With PBEsol+D3, we obtain for Sr2SnO4 (space group Pbam) a formation enthalpy of -2.6 eV atom⁻¹.
Calculations on AuFeO2 (space group R-3m) with hybrid DFT (HSE06) yield a formation enthalpy of -1.1 eV atom⁻¹.
With r²SCAN+rVV10, we obtain for SnZnSe2 (space group P63mc) a formation enthalpy of -0.5 eV atom⁻¹.
With optB86b-vdW, we obtain for TiPd2Zn (space group P4/mmm) a formation enthalpy of -0.6 eV atom⁻¹.
With DFT (PBEsol), we obtain for Cd3ZnS2Se2 (space group P3m1) a formation enthalpy of -0.6 eV atom⁻¹.
With DFT (PBEsol), we obtain for ordered Zn0.5Cd0.5At2 (space group I-4) (SL with (m, n) = (1, 1)) a formation enthalpy of -0.6 eV atom⁻¹.
Calculations on Mg2BeHg3Te6 (space group P3m1) with DFT-LDA (remark: doubtful: it includes the strain energy of another functional's geometry) yield a formation enthalpy of -0.4 eV atom⁻¹.
With WC, we obtain for Rh2Au3 (space group I4/mmm) (remark: doubtful: it includes the strain energy of another functional's geometry) a formation enthalpy of 0.2 eV atom⁻¹.
Calculations on Cu3CdZn2O6 (space group P3m1) with r²SCAN+D4 yield a formation enthalpy of -1.0 eV atom⁻¹.
With DFT (r2SCAN), we obtain for famatinite-type Cu3SbSe4 a formation enthalpy of -0.2 eV atom⁻¹. In the lab, it shows a formation enthalpy of -178 kJ/mol (at 298 K, by electromotive force measurements).
With DFT (PBEsol), we obtain for LiAuAs2 (space group C2/m) a formation enthalpy of -0.2 eV atom⁻¹.
With vdW-DF-cx, we obtain for Cu2NiPbO4 (space group P2/m) (remark: not the ground state; doubtful: it includes the strain energy of another functional's geometry) a formation enthalpy of -0.7 eV atom⁻¹.
With hybrid DFT (HSE06), we obtain for Sc2ZrN3 (space group Immm) a formation enthalpy of -2.1 eV atom⁻¹.
Calculations on Al3B2P3Sb2 (space group R3m) with BLYP (remark: doubtful: it includes the strain energy of another functional's geometry) yield a formation enthalpy of -0.2 eV atom⁻¹.
With DFT (PBEsol), we obtain for cubic perovskite BaNbO3 (space group Pm-3m) a formation enthalpy of -3.0 eV atom⁻¹.
With DFT (r2SCAN), we obtain for Ca2Mg3InZn4 (space group C222) a formation enthalpy of -0.2 eV atom⁻¹.
With rev-vdW-DF2, we obtain for GaGeS (space group R-3m) a formation enthalpy of -0.4 eV atom⁻¹.
With DFT (r2SCAN), we obtain for MgRh2Al (space group P4/mmm) a formation enthalpy of -0.9 eV atom⁻¹.
With optB88-vdW, we obtain for IrGe (space group Pnma) a formation enthalpy of -0.3 eV atom⁻¹. Measurements on it find a formation enthalpy of -66.2 kJ/mol (by direct synthesis calorimetry).
With rVV10, we obtain for W3VGeSi7 (space group P4mm) a formation enthalpy of -0.2 eV atom⁻¹.
With RPA@PBEsol, we obtain for IrRu (space group Pm-3m) (remark: doubtful: it includes the strain energy of another functional's geometry) a formation enthalpy of 0.6 eV atom⁻¹.
Calculations on InGa5N3As3 (space group P3m1) with DFT (PBEsol) yield a formation enthalpy of 0.0 eV atom⁻¹.
With PET-MAD-S 1.6 (machine-learned potential), we obtain for ordered MgS0.5Se0.25Te0.25 (space group R3m) a formation enthalpy of -1.4 eV atom⁻¹.
With r²SCAN+SOC, we obtain for HfTiWSn (space group P4mm) a formation enthalpy of -0.2 eV atom⁻¹.